First-principles data

According to PBEsol on HSE06 bands + spin-orbit coupling, AlBN2 [R3m] (-2% biaxial strain in the (11-20) plane) has a μ_n (directional avg., T = 300 K) of 256.9 cm²/Vs, a mean electron mobility in the plane of strain at 300 K of 263.0 cm²/Vs, a μ_n (300 K, normal to strain plane) of 244.7 cm²/Vs, a direction-averaged hole drift mobility at 300 K of 37.27 cm²/Vs, an in-plane averaged hole mobility μ_h (strained plane, T = 300 K) of 42.62 cm²/Vs and a hole drift mobility perpendicular to the plane of strain (T = 300 K) of 26.57 cm²/Vs.
According to PBEsol on HSE06 bands + spin-orbit coupling, rhombohedral ScGaN₂ [R3̄m] (remark: doubtful) has a μ_n (directional avg., T = 300 K) of 272.1 cm²/Vs, a basal-plane electron mobility at 300 K of 263.7 cm²/Vs, an electron mobility along the c axis at 300 K of 288.8 cm²/Vs, a mean electron mobility in the plane of strain at 300 K of 263.7 cm²/Vs, a μ_n (300 K, normal to strain plane) of 288.8 cm²/Vs and a direction-averaged hole drift mobility at 300 K of 115.8 cm²/Vs.
At the PBEsol on HSE06 bands + spin-orbit coupling level, wurtzite InN [P63mc] (+2.4% biaxial strain in the (0001) plane) shows a μ_n (directional avg., T = 300 K) of 5149 cm²/Vs, a mean electron mobility in the plane of strain at 300 K of 5626 cm²/Vs, a μ_n (300 K, normal to strain plane) of 4196 cm²/Vs, a direction-averaged hole drift mobility at 300 K of 78.99 cm²/Vs and a hole drift mobility perpendicular to the plane of strain (T = 300 K) of 138.7 cm²/Vs. Experimentally, unstrained InN (wurtzite, P63mc) has an electron mobility of 3200 cm²/(V s) and a hole mobility of 30 cm²/(V s) (300 K).
At the PBEsol on HSE06 bands + spin-orbit coupling level, zinc-blende ZnS [F4̄3m] (biaxially strained by +1.6% in the (001) plane) shows a μ_n (directional avg., T = 300 K) of 446.6 cm²/Vs, a mean electron mobility in the plane of strain at 300 K of 447.9 cm²/Vs, a μ_n (300 K, normal to strain plane) of 444.0 cm²/Vs, a direction-averaged hole drift mobility at 300 K of 62.08 cm²/Vs, an in-plane averaged hole mobility μ_h (strained plane, T = 300 K) of 54.56 cm²/Vs and a hole drift mobility perpendicular to the plane of strain (T = 300 K) of 77.12 cm²/Vs. In experiments on ZnS (cubic, -43m, F-43m), the electron mobility is 165 cm²/(V s) (300 K, undoped). In experiments on unstrained ZnS (β, zincblende, F-43m), the hole mobility is 10 cm²/(V s).
At the PBEsol on HSE06 bands + spin-orbit coupling level, tetragonal ScInN₂ [P4̄m2] (biaxially strained by +1% in the (001) plane) shows a μ_n (directional avg., T = 300 K) of 627.2 cm²/Vs, a mean electron mobility in the plane of strain at 300 K of 685.9 cm²/Vs, a μ_n (300 K, normal to strain plane) of 509.8 cm²/Vs, a direction-averaged hole drift mobility at 300 K of 41.53 cm²/Vs, an in-plane averaged hole mobility μ_h (strained plane, T = 300 K) of 39.27 cm²/Vs and a hole drift mobility perpendicular to the plane of strain (T = 300 K) of 46.06 cm²/Vs.
According to PBEsol on HSE06 bands + spin-orbit coupling, 2H-carborundum has a μ_n (directional avg., T = 300 K) of 1589 cm²/Vs, an electron mobility along the c axis at 300 K of 2142 cm²/Vs, a direction-averaged hole drift mobility at 300 K of 132.9 cm²/Vs, a μ_h in the basal plane at 300 K of 139.5 cm²/Vs and a c-axis μ_p at 300 K of 119.6 cm²/Vs. Experiment gives SiC (4H, P63mc) an electron mobility of 1000 cm²/(V s) (along c, 298 K, light doping, 1e14 cm-3), a hole mobility of 120 cm²/(V s) (in the basal plane, 298 K) and a hole mobility of 120 cm²/(V s) (along c, 298 K). Experiment gives SiC (6-layer polytype, P63mc) a hole mobility of 90 cm²/(V s) (300 K, handbook's upper value for pure samples). Experiment gives SiC (phase not stated) an electron mobility of 950 cm²/(V s).
At the PBEsol on HSE06 bands + spin-orbit coupling level, B3 zinc(II) oxide (under uniaxial strain of -1.2% in the [110] direction) shows a μ_n (directional avg., T = 300 K) of 312.1 cm²/Vs, an electron mobility along the stress direction at 300 K of 306.9 cm²/Vs and an average electron mobility perpendicular to the stress at 300 K of 314.6 cm²/Vs. In experiments on unstrained ZnO (wurtzite, P63mc), the electron mobility is 200 cm²/(V s) (bulk).